Computed values

r2SCAN predicts that tetragonal ordered RhIn0.2Al0.8 (#123) has a net spin moment of 0.00 μB per atom. In experiments on CuTaS3 (Pnma), the volume is 19.80 Å³/atom (diffraction). r2SCAN+rVV10 predicts that orthorhombic CuTaS3 (#62) has a cell volume per atom of 19.4 Å^3/atom. HSE06 gives Ge3SbTe6 (P21/m) a calculated energy band gap of 0.00 eV. PBEsol predicts that rhombohedral RbY3Pt8 (#160) has an area-averaged γ of the equilibrium crystal shape (ECS) of 1.22 J/m², a relative area of the most exposed facet family in the Wulff construction of 27 %, an equilibrium morphology flatness of 1.28, a crystal elongation from the Wulff construction of 1, a sphericity Ψ of the equilibrium particle shape of 0.94 and a 5 nm particle formation energy of -0.643 eV atom⁻¹. r2SCAN predicts that trigonal K7Ca8Bi8CdCl48 (#147) (remark: the magnetic order is undecided) has a net spin moment of 0.01 μB per atom. HSE06 gives rhombohedral TlErTe2 (#166) (remark: 4f levels left out) a calculated energy band gap of 0.96 eV. r2SCAN predicts that a (01-12)-oriented rhombohedral Co4GaGe3 surface (#146) (slab: large) has a ΔE_F* (r2SCAN) of -1.016 eV. RPBE gives the (10-14) surface of Sc2SbS (R-3m) an E_ads(N) from RPBE of 0.27 eV. HSE06 gives Ba3Si2B6O16 (P-1) a calculated smallest direct band-gap energy E_g,dir of 7.54 eV. RPBE against the same mixture relaxed again gives tetragonal Sr2IrO4 (#142) (compare: mixture) a RPBE formation energy with respect to the mixture of competing phases of 19 meV atom⁻¹. HSE06 (on a learned potential's structures, which DFT didn't relax again where its forces were small, with any size correction from that potential's own relaxations, and in HSE06's lattice) gives monoclinic Mg2NbN3 (#15) a HSE06-calculated migration energy E_m of Cu_i along the easiest route of 0.108 eV. r2SCAN gives tetragonal SrCaZn (#129) a formation energy from the elements of -0.14 eV atom⁻¹. r2SCAN gives tetragonal BaMgPF (#129) a formation energy from the elements of -2.31 eV atom⁻¹. r2SCAN predicts that PtSi7O16 (C2) has a formation energy from the elements of -2.57 eV atom⁻¹. r2SCAN predicts that rhombohedral TaNb2C2 (#166) has a bulk modulus B_0 of 264 GPa. r2SCAN gives a (40-3)-oriented monoclinic Fe8Co2Ga surface (#12) a work function φ of 4.82 eV.